1. BaTl2Bi (Fm-3m): PBEsol volume 32.1 Å^3/atom
2. BeSnF4 (C2221): r²SCAN, for one domain at 0 K abs(d33) 0.0 pC/N
3. Li3AlGe (R3m), wavelength: 200, thickness: 10: r2SCAN minimum ħω_p over polarizations 2.90 eV, power reflection coefficient at 200 nm 67 %, quasi-static Q_LSPR (−ε1/ε2) at 200 nm 1.68, lightness L* 77, CIELAB red–green component -2, b* (yellowness/blueness) -2
4. AuScHCl (Cmc21): r²SCAN+rVV10 E_f -1.05 eV/atom
5. BAsO3 (P213): r2SCAN magnetization M 0.00 μ_B/atom
6. MgInCl3 (R3m): r²SCAN+rVV10 E_f -1.72 eV/atom
7. BaMoO4 (P-6): r2SCAN (remark: without LO-TO splitting) ω_max(Γ) 862 cm-1; vs experiment: BaMoO4 (I41/a): highest zone-centre phonon 892 cm⁻¹ (spontaneous Raman)
8. Pb3Po2Se (P-3m1): r²SCAN+rVV10 static dielectric constant 627.7
9. Li8Pb5 (I4/mmm): r2SCAN D_calc 6.75 g/cm^3, energy relative to competing phases 12 meV/atom, cohesive energy of the solid 2.40 eV/atom, N(EF) 0.26 per eV per atom
10. ZnAlSbSe (Pmn21): HSE06 E_f -0.55 eV/atom
11. KLi2CuF5 (Amm2): r2SCAN volume 11.5 Å^3/atom
12. Li2BeH4 (I-4): r²SCAN+rVV10 D_calc 0.69 g/cm^3, energy relative to competing phases 68 meV/atom, cohesive energy of the solid 2.65 eV/atom